Within LDA, PdCrO2 (C2/m, No. 12) is found to have a maximum site-projected spin moment of 1.987 μ_B. In the lab, PdCrO2 (delafossite, R-3m) shows an ordered moment of 2.2 μB (single crystal, for Cr, 2 K, single-crystal neutron diffraction).

The (110) face of VNbO4 (I4_1md, No. 109) (9.4 Å thick layer) was studied in HSE06, where its maximum site-projected spin moment equals 1.494 μ_B.

Within WC, TiBrCl (P4/nmm, No. 129) is found to have a maximum site-projected spin moment of 2.170 μ_B.

A neutral Se vacancy in Na2SeO4 (Fddd) (28-atom cell) was studied in r²SCAN (remark: doubtful), where its maximum site-projected spin moment equals 1.280 μ_B.

1T-Li2MnO2 was studied in PBEsol, where its maximum site-projected spin moment equals 4.146 μ_B.

ScLaBiFeO6 (R3) was studied in r2SCAN+rVV10 (remark: not the ground state), where its maximum site-projected spin moment equals 3.859 μ_B and its ScBi2FeO6–ScLa2FeO6 mixing energy (R3 endmembers as reference) equals 6.694 meV/atom.

cubic perovskite KMnF3 was studied in r²SCAN, where its maximum site-projected spin moment equals 4.562 μ_B. When it is measured, the ordered moment is 5.1 μB (perovskite, for Mn, neutron diffraction).

Within LDA, a two-dimensional (2D) nanosheet of MnBi2P2I2 (R-3m, No. 166) (2L) is found to have a maximum site-projected spin moment of 4.089 μ_B.

Within PW91, H4FeMnO4 (P2/m, No. 10) (remark: not the ground state) is found to have a maximum site-projected spin moment of 4.429 μ_B.

high-temperature clinopyroxene LiCrSi2O6 was studied in r2SCAN+rVV10, where its maximum site-projected spin moment equals 2.385 μ_B. Measurements on LiCrSi2O6 (monoclinic pyroxene, low-temperature, P21/c) find an ordered moment of 2.06 μB (powder, for Cr, neutron diffraction).

Mn2SSe (R-3m) was studied in LAK, where its maximum site-projected spin moment equals 4.292 μ_B.

Within LDA+U, Li2CuW2O8 (P-1, No. 2) is found to have a maximum site-projected spin moment of 0.703 μ_B. As measured, it has an ordered moment of 0.65 μB (for Cu, 1.5 K, neutron powder diffraction).